{"formula": "Ga2CS", "sg": "P3m1", "xc": "PET-OMAD-S (machine-learned potential)", "volume [Å³/atom]": 16}
{"formula": "Pb6S5Se", "sg": "C2/m", "case": "at 4 GPa", "xc": "r2SCAN", "volume [Å³/atom]": 26}
{"formula": "Mg3Zn2S5", "sg": "Immm", "xc": "PBE", "volume [Å³/atom]": 18}
{"formula": "Zn2GaAl3O8", "sg": "Cm", "case": "-1.5% biaxial strain in the (001) plane", "xc": "PBE", "volume [Å³/atom]": 10}
{"formula": "Tl2CO", "sg": "P3m1", "xc": "SevenNet-l3i5 (machine-learned potential)", "volume [Å³/atom]": 19}
{"formula": "Ni3Au2Cd3", "sg": "Pmmm", "case": "-0.8% biaxial strain in the (001) plane", "xc": "PBE", "volume [Å³/atom]": 16}
{"formula": "alpha-Ti", "sg": "P63/mmc", "measured": "volume 17.66 Å³/atom (diffraction)", "xc": "r2SCAN", "volume [Å³/atom]": 17}
{"formula": "Ti4MoN5", "sg": "C2/m", "case": "-2% biaxial strain in the (001) plane", "xc": "PET-OMAD-S (machine-learned potential)", "volume [Å³/atom]": 9}